Ni was studied in PW91, where its bulk modulus B0 equals 197 GPa. In the lab, it shows a bulk modulus of 183 GPa (fcc, polycrystal).

tetragonal BaFCl (P4/nmm) was studied in LDA, where its bulk modulus B0 equals 56 GPa. When it is measured, the bulk modulus is 44 GPa (single crystal, 298 K, ultrasonic pulse echo and Brillouin scattering).